DFT results

r²SCAN+U predicts that CsNiF4 (space group P4/mmm) has a calculated density of 4.78 g/cm³ and an E_hull (compound itself excluded from the hull) of 65 meV per atom. r²SCAN+rVV10 predicts that rhombohedral PbBi2TeS3 (space group R-3m, #166) has a calculated density of 7.16 g/cm³, an E_hull (compound itself excluded from the hull) of 23 meV per atom, an energy of cohesion of 3.30 eV atom⁻¹ and a DOS(E_F) of 0.02 per eV per atom. r²SCAN+U gives Ba2FeOsO6 (space group C2/m) a magnetic moment per atom of 0.0 μB per atom. DFT-r2SCAN gives tetragonal Cu2FeS2Cl (space group I-4m2, #119) a formation energy per atom of -0.6 eV atom⁻¹. DFT-PBE predicts that tetragonal K4SnTe4 (space group P-42_1c, #114) has a formation energy per atom of -0.8 eV atom⁻¹. DFT-r2SCAN gives rhombohedral Ca2MgNi7B2 (space group R-3m, #166) a calculated density of 5.83 g/cm³, an E_hull (compound itself excluded from the hull) of 21 meV per atom, an energy of cohesion of 4.53 eV atom⁻¹ and a DOS(E_F) of 0.18 per eV per atom. G0W0 from r²SCAN (with r²SCAN's spin-orbit coupling added) gives tetragonal RbTl4F5 (space group I4/m, #87) a calculated lowest direct energy gap at the G0W0 level including spin–orbit interaction of 4.60 eV and a calculated ΔE_g (direct minus fundamental, SOC-corrected G0W0) of 0.00 eV. the RPA on the volume (on PBEsol's orbitals) predicts that layered hexagonal MgMoN2 has an equilibrium volume V_0 within the random phase approximation (RPA) of 9.70 Å3/atom. Experiment gives it a volume of 9.68 Å³/atom (298 K, diffraction). r²SCAN+rVV10 predicts that H3SiAsO6 (space group P1) has a magnetic moment per atom of 0.0 μB per atom. DFT-r2SCAN gives trigonal Mn2Co3Ga (space group P-3m1, #164) a V/N of 12 Å3/atom. PBE+U predicts that orthorhombic Ni3O4 (space group Cmmm, #65) has a V/N of 10 Å3/atom. DFT-r2SCAN predicts that orthorhombic RbK2Pt4Tl3 (space group Cmmm, #65) has a magnetic moment per atom of 0.0 μB per atom. DFT-r2SCAN predicts that cubic BaRhAs (space group P2_13, #198) has a calculated density of 6.99 g/cm³, an E_hull (compound itself excluded from the hull) of -77 meV per atom, an energy of cohesion of 4.48 eV atom⁻¹ and a DOS(E_F) of 0.27 per eV per atom. DFT-r2SCAN gives hexagonal NaSrAs (space group P-62m, #189) a r2SCAN high-frequency relative permittivity of 7.28. DFT-r2SCAN gives cubic TlAlO2 (space group Fd-3m, #227) a V/N of 16 Å3/atom. In experiments on TlAlO2 (R-3m), the volume is 14.90 Å³/atom (diffraction). r²SCAN+D4 predicts that monoclinic (Cl3)(AsF6) (space group P2/c, #13) has a calculated E_g of 2.5 eV. r²SCAN+rVV10 predicts that tetragonal SrAuCl (space group P4/nmm, #129) has a V/N of 27 Å3/atom. DFT-r2SCAN gives triclinic TcO(SO4)·H2O (space group P-1, #2) a maximum local magnetic moment of 1.48 Bohr magnetons, a saturation magnetisation μ_0M_s of 0.00 T and an energy of the lowest non-ferromagnetic order relative to the ferromagnetic state of -100 meV per magnetic atom. DFT-PBE predicts that trigonal Ti2Ta (space group P-3m1, #164) has a V/N of 18 Å3/atom. DFT-r2SCAN predicts that tetragonal Rb2YCuSb2 (space group P-4m2, #115) has a calculated density of 4.59 g/cm³ and an energy of cohesion of 3.10 eV atom⁻¹. r²SCANh gives hexagonal LiBeB3N4 (space group P-6m2, #187) a calculated E_g of 4.2 eV. DFT-r2SCAN gives tetragonal Zr2NiGa8 (space group P4/mmm, #123) a calculated density of 7.34 g/cm³, an E_hull (compound itself excluded from the hull) of 25 meV per atom, an energy of cohesion of 3.97 eV atom⁻¹ and a DOS(E_F) of 0.30 per eV per atom. DFT-HSE06 gives Al2HfS4 (space group P-3m1) a calculated E_g of 1.4 eV. DFT-r2SCAN predicts that ScBeC2 (space group Amm2) has a magnetic moment per atom of 0.0 μB per atom.